{"formula": "KIrIn4", "sg": "P4/nbm", "case": "no spin", "xc": "DFT-r2SCAN", "V/N [A^3/atom]": 29}
{"formula": "tetragonal lanthanum cobalt germanide (LaCoGe)", "sg": "P4/nmm", "case": "no spin", "xc": "DFT-PBE", "V/N [A^3/atom]": 21, "experiment": "LaCoGe (P4/nmm): volume 20.60 Å³/atom (diffraction)"}
{"formula": "orthorhombic calcium beryllium silicide (Ca2BeSi2)", "sg": "Cmcm", "xc": "DFT-r2SCAN", "calculated Eg [eV]": 0.0}
{"formula": "CdCN2", "sg": "R-3m", "xc": "an optimally tuned hybrid (PBE-based)", "tuned SR EXX fraction [%]": 26.0, "Wannier spread Ω of the orbital used for tuning [Å²]": 1.37}
{"formula": "monoclinic copper titanium oxide (CuTi2O5)", "sg": "Cc", "xc": "r2SCAN+U", "highest magnetic moment on any atom [Bohr magnetons]": 0.62, "μ_0M_s [T]": 0.00, "energy advantage of parallel spin alignment over the best alternative arrangement [meV per magnetic atom]": -14}
{"formula": "GeNF", "sg": "Iba2", "xc": "r2SCAN+rVV10", "D_calc [g/cm3]": 4.20, "energy above the lowest-energy combination of other phases [meV/atom]": 34, "E_coh [eV/atom]": 4.45}
{"formula": "tetragonal nickel iridium silicide (NiIr5Si2)", "sg": "I422", "xc": "DFT-r2SCAN", "V/N [A^3/atom]": 13}
{"formula": "tetragonal thallium copper iron selenide (TlCuFe2Se4)", "sg": "P4122", "xc": "r2SCAN+rVV10", "V/N [A^3/atom]": 25}
{"formula": "orthorhombic manganese palladium fluoride (MnPdF4)", "sg": "Pmn21", "xc": "r2SCAN+U", "calculated direct band gap [eV]": 1.55}
{"formula": "monoclinic ThTaO4Cl", "sg": "C2/m", "xc": "DFT-r2SCAN", "calculated Eg [eV]": 4.6}
{"formula": "orthorhombic La2InSe4Cl", "sg": "Pmc21", "xc": "r2SCAN+rVV10", "total magnetic moment per atom [μB/atom]": 0.0}
{"formula": "tetragonal intermetallic CsMgBi", "sg": "P4/nmm", "xc": "HSEsol", "calculated direct band gap [eV]": 1.20, "D_calc [g/cm3]": 5.45}
{"formula": "tetragonal beryllium aluminum telluride (BeAl2Te4)", "sg": "I-4", "xc": "HSEsol", "formation energy [eV/atom]": -0.5}
{"formula": "orthorhombic manganese zinc phosphide (MnZn2P2)", "sg": "Fdd2", "xc": "r2SCAN+rVV10", "highest magnetic moment on any atom [Bohr magnetons]": 3.90, "μ_0M_s [T]": 0.00, "energy advantage of parallel spin alignment over the best alternative arrangement [meV per magnetic atom]": -185}
{"formula": "Mg3NiAs2", "sg": "P-3m1", "xc": "DFT-r2SCAN", "V/N [A^3/atom]": 18}
{"formula": "trigonal bismuth palladium telluride (BiPd4Te7)", "sg": "P3m1", "xc": "optB86b-vdW", "formation energy [eV/atom]": -0.3}